Eu2O2(SO4) [C2/c] by r2SCAN+D4 => formation energy -2.62 eV atom⁻¹
HgF [#139] by optB88-vdW => unit cell dimension a 3.725 Å, unit-cell edge length c 11.002 Å; vs experimental value: a = 3.673, c = 10.884 Å
Tl2O [#166] by DFT (PBE) => formation energy -0.56 eV atom⁻¹; vs experimental value: formation enthalpy -178.7 kJ/mol (298 K)
Ba2GaSe4 [P21/c], on the r2SCAN+rVV10 structure by TASK => calculated E_g^dir 1.84 eV; vs experimental value: band gap 1.63 eV (UV/vis/NIR diffuse reflectance)
PbFeO(BO3) [#62] by BLYP => unit cell dimension a 7.482 Å, unit-cell parameter b 6.102 Å, unit-cell edge length c 8.504 Å; vs experimental value: a = 6.984, b = 5.974, c = 8.345 Å (diffraction, on the paper's own axes)
beta-GeTe by PBE0 => unit cell dimension a 5.958 Å; vs experimental value: a = 6.02 Å (cubic)
EuCdGeS4 [#40] by r2SCAN+rVV10 => unit cell dimension a 10.137 Å, unit-cell parameter b 10.053 Å, unit-cell edge length c 6.450 Å
ScCl3 [#148] by RPBE => unit cell dimension a 6.617 Å, unit-cell edge length c 21.768 Å; vs experimental value: a = 6.39, c = 17.82 Å (DO5)
rhombohedral B4C [R-3m], on the r2SCAN structure by r2SCAN's gap plus its shift to 300 K, by r2SCAN's harmonic phonons, and in part a learned potential's expansion of a structure that it relaxed and DFT didn't => calculated energy band gap 1.52 eV; vs experimental value: band gap 2.0 eV (icosahedral)
Ba3Er2P4S16 [#60] by vdW-DF2 (remark: 4f levels left out) => calculated energy band gap 2.21 eV
Au [Fm-3m] by r2SCAN0 => volume 17.4 Å³ per atom; vs experimental value: volume 16.96 Å³/atom (diffraction)
Ba2EuSbO6 [Fm-3m] by DFT-LDA => unit cell dimension a 8.396 Å; vs experimental value: a = 8.489 Å (diffraction)
Pt2B [#194] by r2SCANh => magnetization M 0.06 μB/atom
chalcostibite CuSbS2 [#62], geometry from r2SCAN plus rVV10 nonlocal correlation by HSE06 hybrid DFT => calculated E_g^dir 1.68 eV; vs experimental value: smallest direct gap 1.45 eV (powder, diffuse reflectance)
ZnB12O14(OH)10 [#14], geometry from r2SCAN plus rVV10 nonlocal correlation by CAM-B3LYP => calculated energy band gap 11.05 eV
ThOSe [P4/nmm] by r2SCAN meta-GGA => volume 19.2 Å³ per atom; vs experimental value: volume 18.88 Å³/atom (100 K, diffraction)
BeAl2O4 [Pnma] by r2SCAN+D4 => isotropic modulus of rigidity 166 GPa, orientation-averaged Young's modulus 405 GPa, polycrystalline Poisson's ratio ν 0.218, elastic stiffness constant C11 452 GPa, elastic stiffness constant C12 127 GPa, elastic stiffness constant C13 111 GPa; vs experimental value: shear modulus 160 GPa (single crystal, aggregate average of measured single-crystal elastic constants), Young's modulus 446 GPa, Poisson's ratio 0.3
lacunar spinel AlV4S8 [#216] by DFT (PBEsol) => calculated energy band gap 0.00 eV
Ruddlesden–Popper Sr3Ti2O7 [#139] by revPBE+D3 => formation energy -3.10 eV atom⁻¹
AuCd-type MoPt by HSE06 hybrid DFT => volume 14.9 Å³ per atom
Cs2SnP2Se6 [#14] by r2SCAN meta-GGA => formation energy -0.72 eV atom⁻¹
CoCO3 [R-3c] by r2SCAN meta-GGA => formation energy -1.38 eV atom⁻¹; vs experimental value: formation enthalpy -713 kJ/mol (298 K)
Li2SO4·H2O [#4] by LAK => unit cell dimension a 5.417 Å, unit-cell parameter b 4.803 Å, unit-cell edge length c 8.081 Å, angle β between lattice vectors a and c 106.99 degrees; vs experimental value: a = 5.455, b = 4.869, c = 8.176 Å (diffraction, on the paper's own axes)
InSb2S4Cl [C2/m] by r2SCAN+D3 => unit cell dimension a 19.905 Å, unit-cell parameter b 3.847 Å, unit-cell edge length c 11.531 Å, angle β between lattice vectors a and c 118.26 degrees; vs experimental value: a = 19.877, b = 3.852, c = 11.484 Å (293 K, X-ray diffraction, on the paper's own axes)